Q: What does DFT (r2SCAN) give for Ca₃MgPBiI₂ in Pm (remark: doubtful)?
A: The direction-averaged optical dielectric constant is 6.109 and the directionally averaged long-wavelength refractive index is 2.472.

Q: What does SCAN give for vanadium digermanide in I4/mmm?
A: The mean density of states in a window of roughly ±0.2 eV centred on EF is 0.409 states/eV per atom and the mean Fermi speed is 5.154 10⁵ m/s.

Q: What does DFT (r2SCAN) give for Pd₂AuIn₄ in C2/m (strained +4.5% in shear between [010] and [001])?
A: The mean density of states in a window of roughly ±0.2 eV centred on EF is 0.385 states/eV per atom, the ΔE vs. the undeformed cell is 4.486 meV per atom and the shear component of the stress tensor is 1.447 GPa.

Q: What does PBEsol+DMFT give for LuNi₄Sn in F4̄3m?
A: The maximum PM-phase persistent d-shell moment is 0.102 μ_B, the instantaneous d-shell moment (maximum over sites) is 1.012 μ_B and the mass enhancement m*/m is 1.456.

Q: What does DFT-PBEsol give for Pt6CuSb in Fm-3m?
A: The aggregate compressional wave velocity VP is 4.191 km s⁻¹, the aggregate shear-wave velocity VS is 1.859 km s⁻¹ and the elastic Debye temperature θD is 251.8 K.

Q: What does PBEsol+DMFT give for LaRh₂Si₂C in I4/mmm?
A: The maximum PM-phase persistent d-shell moment is 0.000 μ_B, the instantaneous d-shell moment (maximum over sites) is 1.151 μ_B and the mass enhancement m*/m is 1.035.

Task: estimate the hybrid DFT (HSE06) result for In2NAs in P3m1.
Answer: average volume per atom 21.3 Å³/atom

Task: estimate the DFT-PBEsol result for NaIrS₂ in P3m1 (remark: without LO-TO splitting).
Answer: highest Γ-point phonon frequency 360 cm^-1

Q: What does vdW-DF-C09 give for Li₂RbPS₄ in I4̄2m?
A: The average volume per atom is 21.9 Å³/atom.

Q: What does DFT (r2SCAN) give for Ga₂SiTe in I4̄2d?
A: The lattice parameter along the a axis is 5.908 angstrom, the lattice parameter c is 11.83 angstrom, the density ρ is 4.749 g/cc, the mean nearest-neighbor separation is 2.485 angstrom, the minimum first-shell coordination distance d_min of Ga is 2.400 angstrom and the maximum distance from Ga to its first-shell neighbors is 2.400 angstrom.

Task: estimate the PET-OMat-S (machine-learned potential) result for VMnGa in I4mm (uniaxially strained by +0.75% along [001]).
Answer: average volume per atom 12.9 Å³/atom

Q: What does DFT (r2SCAN) give for BeCd₃Te₄ in Pmm2?
A: The lowest optical phonon frequency at Γ (imaginary shown as negative) is 32.61 cm^-1, the isotropic average of the lattice thermal conductivity tensor at 300 K is 4.121 W/m-K and the mean κ_lat of the monoisotopic crystal at T = 300 K is 4.189 W/m-K.

Task: estimate the hybrid DFT (HSE06) result for NbRuPt₂ in P4/mmm.
Answer: mean density of states in a window of roughly ±0.2 eV centred on EF 0.513 states/eV per atom and mean Fermi speed 4.663 10⁵ m/s

In experiments on unstrained CV2 (Pbcn), the volume is 10.99 Å³/atom (diffraction).
Task: estimate the DFT (LDA) result for CV₂ in P3̄m1 (uniaxially strained by +3% along [0001]).
Answer: average volume per atom 10.6 Å³/atom

Experiment gives unstrained CoPt (P4/mmm) an ordered moment of 1.7 μB (powder, for Co, neutron diffraction).
Task: estimate the DFT (r2SCAN) result for CoPt in R3̄m (fixed RhPt cell).
Answer: mean density of states in a window of roughly ±0.2 eV centred on EF 0.868 states/eV per atom, mean Fermi speed 4.120 10⁵ m/s, spin polarization ratio near the Fermi energy -54.72 % and largest on-site spin moment 2.144 μ_B

Task: estimate the PET-OMat-S (machine-learned potential) result for ZrTaSi₂ in Pmc2₁.
Answer: elastic Debye temperature θD 452.3 K

Q: What does DFT-PBEsol give for Mg₄GeSe₂S₃ in Cm?
A: The average distance from S to its 6 nearest neighbors is 2.643 angstrom and the average distance from Se to its 6 nearest neighbors is 2.707 angstrom.

Task: estimate the DFT-PBEsol result for ordered In₀.₅Al₀.₅P₀.₇₅Sb₀.₂₅ in Cm (fixed In₂Al₂As₃Sb cell).
Answer: lowest optical phonon frequency at Γ (imaginary shown as negative) 56.79 cm^-1

Q: What does PET-OMat-S (machine-learned potential) give for CoP2O6 in P-31m (remark: not the ground state; without LO-TO splitting)?
A: The highest Γ-point phonon frequency is 851 cm^-1.

Q: What does DFT (r2SCAN) give for RbLiZnF₆ in P312 (remark: without LO-TO splitting)?
A: The highest Γ-point phonon frequency is 489 cm^-1.

Task: estimate the DFT-PBEsol result for Co₂NiSn₄ in R3̄m.
Answer: calculated electronic band gap 0.00 eV

Q: What does hybrid DFT (HSE06) give for ScPtCoIn in F4̄3m?
A: The mean density of states in a window of roughly ±0.2 eV centred on EF is 0.305 states/eV per atom, the spin polarization ratio near the Fermi energy is 17.21 %, the GH is 62.39 GPa, the Hill Young's modulus EH is 161.0 GPa, the C11 is 177.6 GPa and the C12 is 103.5 GPa.

Task: estimate the DFT (r2SCAN) result for GeSb2Se2Te2 in R-3m (+2% biaxial strain in the (10-10) plane, other dimensions held).
Answer: lowest optical phonon frequency at Γ (imaginary shown as negative) -69.58 cm^-1

Q: What does DFT (r2SCAN) give for rhombohedral BiAlO₃ in R3c?
A: The average volume per atom is 11.1 Å³/atom.

Q: What does DFT (r2SCAN) give for ZrAlB₄ in Pmmm (1/1 superlattice)?
A: The heat of formation is -0.47 eV atom⁻¹.

Q: What does PBEsol+DMFT give for Ag₂MnPbSe₄ in I4̄2m?
A: The maximum PM-phase persistent d-shell moment is 4.335 μ_B and the instantaneous d-shell moment (maximum over sites) is 4.401 μ_B.

Q: What does DFT (r2SCAN) give for NaAcSbH in P6̄m2 (remark: doubtful)?
A: The εs is 24.2.

When GaSb (F-43m) is measured, the band gap is 0.67 eV (298 K).
Task: estimate the hybrid DFT (HSE06) result for gallium(III) antimonide-I.
Answer: calculated smallest direct gap 0.777 eV

Q: What does hybrid DFT (HSE06) give for Li₂PdAl in F4̄3m?
A: The calculated electronic band gap is 0.00 eV.

Q: What does DFT (LDA) give for Sc₂AsSe in Pmmn (remark: without LO-TO splitting)?
A: The highest Γ-point phonon frequency is 282 cm^-1.

Q: What does SevenNet-0+D3(BJ) (machine-learned potential) give for ZnSnSb2 in I-42d (-0.75% biaxial strain in the (110) plane)?
A: The average volume per atom is 31.2 Å³/atom.

Q: What does SevenNet-0 (machine-learned potential) give for BaCdOSe in P63mc (+1.5% biaxial strain in the (0001) plane)?
A: The ΔE vs. the undeformed cell is 2.744 meV per atom and the mean in-plane stress σ∥ (positive = tensile) is 1.095 GPa.